Lattice constant a, by material and method

### Heusler Ni2TiIn
| source | value | notes |
|---|---|---|
| PBE0 | 6.064 Å | calculated |
| DFT-PBE | 6.127 Å | calculated |
| vdW-DF3-opt2 | 6.076 Å | calculated |
| PBE+D3 | 6.05 Å | calculated |
| AM05 | 6.033 Å | calculated |
| DFT (LDA) | 5.97 Å | calculated |
| DFT-HSE06 | 6.064 Å | calculated |
| DFT-r2SCAN | 6.067 Å | calculated |
| lab | 6.098 Å | X-ray diffraction |
| lab | 6.099 Å | Cu2MnAl type |

### rock-salt AgBr
| source | value | notes |
|---|---|---|
| PBE0 | 5.827 Å | calculated |
| DFT-HSE06 | 5.836 Å | calculated |
| DFT (LDA) | 5.585 Å | calculated |
| DFT-r2SCAN | 5.783 Å | calculated |
| revTPSS | 5.748 Å | calculated |
| rVV10 | 5.843 Å | calculated |
| DFT-PBE | 5.839 Å | calculated |
| DFT-PBEsol | 5.673 Å | calculated |
| lab | 5.774 Å | fcc |
| lab | 5.76 Å | - |

### B20 TcSi
| source | value | notes |
|---|---|---|
| DFT-PBEsol | 4.728 Å | calculated |
| DFT-r2SCAN | 4.745 Å | calculated |
| lab | 4.755 Å | FeSi type |

### Ca2SiO4 (P63mc)
| source | value | notes |
|---|---|---|
| DFT-r2SCAN | 5.452 Å | calculated |
| DFT-PBEsol | 5.438 Å | calculated |
| lab | 5.47 Å | α, single crystal, single-crystal diffraction |

### GeSb2Te4 (R-3m)
| source | value | notes |
|---|---|---|
| DFT-r2SCAN | 4.295 Å | calculated |
| r2SCAN+rVV10 | 4.269 Å | calculated |
| DFT-PBEsol | 4.246 Å | calculated |
| lab | 4.25 Å | trigonal |
| lab | 4.24 Å | stable, layered |
| lab | 4.252 Å | 21-layer polytype, powder, X-ray diffraction |

### fcc Yb (Fm-3m)
| source | value | notes |
|---|---|---|
| DFT-r2SCAN | 5.373 Å | calculated |
| lab | 5.481 Å | - |

### CaAgP (P-62m)
| source | value | notes |
|---|---|---|
| DFT-PBEsol | 6.924 Å | calculated |
| DFT-r2SCAN | 7.034 Å | calculated |
| DFT-PBE | 7.067 Å | calculated |
| lab | 7.045 Å | powder, Guinier X-ray diffraction |
| lab | 7.043 Å | hexagonal ordered-Fe2P type, 300 K, powder XRD |

### KBiS2 (R-3m)
| source | value | notes |
|---|---|---|
| DFT-PBE | 4.157 Å | calculated |
| DFT-PBEsol | 4.09 Å | calculated |
| DFT-r2SCAN | 4.128 Å | calculated |
| lab | 4.13 Å | 293 K, synchrotron powder diffraction |
| lab | 4.129 Å | 293 K, diffraction |
| lab | 4.12 Å | single crystal, single-crystal X-ray diffraction |

### MoPt3 (P4/mmm)
| source | value | notes |
|---|---|---|
| DFT-PBEsol | 2.735 Å | calculated |
| DFT-r2SCAN | 2.75 Å | calculated |
| lab | 3.897 Å | - |

### CsCl-type YCu
| source | value | notes |
|---|---|---|
| PBE0 | 3.489 Å | calculated |
| r2SCAN+D3 | 3.438 Å | calculated |
| DFT (LDA) | 3.382 Å | calculated |
| optB86b-vdW | 3.448 Å | calculated |
| DFT-r2SCAN | 3.463 Å | calculated |
| DFT-PBE | 3.481 Å | calculated |
| DFT-HSE06 | 3.493 Å | calculated |
| DFT-PBEsol | 3.424 Å | calculated |
| lab | 3.476 Å | CsCl type, 298 K |
| lab | 3.477 Å | 300 K |
| lab | 3.476 Å | - |

### LuNi4Au (F-43m)
| source | value | notes |
|---|---|---|
| DFT-r2SCAN | 6.845 Å | calculated |
| lab | 6.948 Å | MgSnCu4 type, X-ray powder diffraction |

### KAg2SbS4 (I-42m)
| source | value | notes |
|---|---|---|
| DFT-PBE | 6.788 Å | calculated |
| DFT (LDA) | 6.624 Å | calculated |
| AM05 | 6.667 Å | calculated |
| vdW-DF2 | 7.083 Å | calculated |
| DFT-r2SCAN | 6.856 Å | calculated |
| B3LYP | 6.818 Å | calculated |
| PBE0 | 6.814 Å | calculated |
| DFT-HSE06 | 6.808 Å | calculated |
| lab | 6.886 Å | crystal structure determination |